First-principles data

Calculations on a neutral Nb vacancy (site 4 of 4) in Ta2Nb4AsP5 [Cm] (36-atom cell) with PBEsol yield a computed highest occupied to lowest unoccupied eigenvalue gap of 0.000 eV.
With PBEsol, we obtain for AlB2-type HfB2 [P6/mmm] an a-axis lattice constant of 3.127 Å, a length of lattice vector c of 3.449 Å, a crystallographic density D_x of 11.38 g/cc, a nearest-neighbor distance averaged over all atoms of 2.036 Å and a mean separation ⟨d⟩ between hafnium and its 12 closest neighbors of 2.496 Å. As measured, HfB2 (P6/mmm) has a = 3.14, c = 3.48 Å (powder) and a density of 11.21 g/cm³.
With PBE, we obtain for a (001)-oriented bcc Mo surface (t_film = 7.9 Å) an average DOS within approximately ±0.2 eV of the Fermi level of 1.431 states/eV per atom.
With PBEsol, we obtain for a substitutional boron impurity at the carbon site (BC) (next to 3 Hf, 1 Nb and 2 Ta) in Hf2TaNbC4 [P2/m] (6.25% B substitution) (remark: doubtful: the k-mesh, or the interpolation on it, may be too coarse) an average DOS within approximately ±0.4 eV of the Fermi level of 0.287 states/eV per atom.
Calculations on an atomically thin sheet of In2SeS [P-3m1] (thickness of 3 layers) with rSCAN (remark: doubtful) yield an ionization potential of 5.98 eV.
With r2SCAN, we obtain for the (100) surface of Fe2GeSi [P21] (4.6 Å film) a vacuum work function of 4.62 eV.
With GFN1-xTB (tight binding), we obtain for a substitutional phosphorus impurity at the selenium site (PSe) in 1T-PtSe2 [P-3m1] (1/18 substitution) an average DOS within approximately ±0.4 eV of the Fermi level of 0.343 states/eV per atom.
Calculations on a (010)-oriented Si2GeN4 surface [P21/m] (t_film = 4.4 Å) with HSE06@PBE yield a computed E_g^dir of 2.023 eV.